Computed values

MoW₄Al (space group C2/m, monoclinic); SevenNet-0 (machine-learned potential); volume per atom: 15.9 Å³/atom
ZrAuZn₂ (space group F4̄3m, cubic); DFT-r2SCAN; volume per atom: 16.9 Å³/atom
Rb2GeBr2I2 (space group I4/mmm); PET-OMat-S+D3(BJ) (machine-learned potential); volume per atom: 39.1 Å³/atom
NiAl₄ (space group I4/mmm, tetragonal); MACE-MPA-0 (machine-learned potential); volume per atom: 14.7 Å³/atom
NbSn₂Se₂S₄ (space group C2/m, monoclinic); HSE06+D3(BJ); volume per atom: 21.9 Å³/atom
Ti₃Ru₂ (space group P4/mmm, tetragonal); r²SCAN+rVV10; volume per atom: 14.8 Å³/atom
BaNiO₂ (space group Cmcm, orthorhombic); DFT-PBEsol; volume per atom: 15.3 Å³/atom; vs experiment: volume 15.66 Å³/atom (diffraction)
In₃GaAs₄ (space group P3m1, trigonal); DFT-r2SCAN; volume per atom: 27.1 Å³/atom
KAgF3 (space group Pnma); DFT-r2SCAN; volume per atom: 15.8 Å³/atom; vs experiment: volume 16.09 Å³/atom (293 K, diffraction)
Sr₂ZnNP (space group P2₁/m, monoclinic); DFT-r2SCAN; volume per atom: 21.8 Å³/atom
Y₂ScZr₃N₆ (space group C2/m, monoclinic); PET-OMat-S (machine-learned potential); volume per atom: 12.8 Å³/atom
Zr₆IrTe₂ (space group P6̄2m, hexagonal); PET-OMat-S (machine-learned potential); volume per atom: 22.0 Å³/atom
Ti2Ru (space group Cmcm); PET-OMAD-S (machine-learned potential); volume per atom: 14.8 Å³/atom
Ag2CdSiTe4 (space group Fmm2); DFT-PBEsol; volume per atom: 30.6 Å³/atom
diamond-cubic Ge (space group Fd3̄m, cubic); DFT (LDA); volume per atom: 22.6 Å³/atom; vs experiment: volume 22.64 Å³/atom (298 K, diffraction)
RaAgPoF (space group P4/nmm, tetragonal); DFT-HSE06; volume per atom: 27.9 Å³/atom
Ni₂AlB₂ (space group P2/m, monoclinic); SOGGA; volume per atom: 9.0 Å³/atom
RbK₃In₄Sb₄H₄ (space group R3m, rhombohedral); DFT-PBEsol; volume per atom: 28.4 Å³/atom
Ag₅ZnAs (space group P4/mmm, tetragonal); DFT-PBEsol (remark: doubtful: it relaxed to a cell whose proportions differ from the given one's by over 8%); volume per atom: 17.5 Å³/atom
Ni9Al2Si (space group P4/mmm); PET-OMat-S (machine-learned potential); volume per atom: 11.0 Å³/atom
Ni₂AuInSb (space group P3m1, trigonal); DFT-r2SCAN; volume per atom: 17.0 Å³/atom
Ta₁₂OsRu₃ (space group I4/mmm, tetragonal); PET-OMat-S (machine-learned potential); volume per atom: 17.1 Å³/atom
NiPdSi (space group P6̄2m, hexagonal); DFT-PBEsol; volume per atom: 12.4 Å³/atom
Ni6CuAgAl4 (space group I4/mmm); DFT (LDA); volume per atom: 11.5 Å³/atom
Al₅InGa₂P₂As₆ (space group Cm, monoclinic); PET-MAD-S 1.6+D3(BJ) (machine-learned potential); volume per atom: 22.6 Å³/atom
CuRhCo₁₂Pd₂ (space group Imm2, orthorhombic); DFT-PBEsol; volume per atom: 11.3 Å³/atom
GdSbO₄ (space group P2/c, monoclinic); SevenNet-0 (machine-learned potential); volume per atom: 13.4 Å³/atom
Nb₃CAs (space group Cmcm, orthorhombic); DFT-r2SCAN; volume per atom: 14.8 Å³/atom
Hf₆NiSe₂ (space group P6̄2m, hexagonal); DFT-PBEsol; volume per atom: 18.2 Å³/atom
LaAuZn₂Si (space group Imm2, orthorhombic); SevenNet-0 (machine-learned potential); volume per atom: 19.6 Å³/atom
ZnCd₄Se₅ (space group I4̄, tetragonal); PET-MAD-S 1.6 (machine-learned potential); volume per atom: 27.5 Å³/atom
Ba₂IrPdIn₄ (space group Amm2, orthorhombic); DFT-PBEsol; volume per atom: 25.4 Å³/atom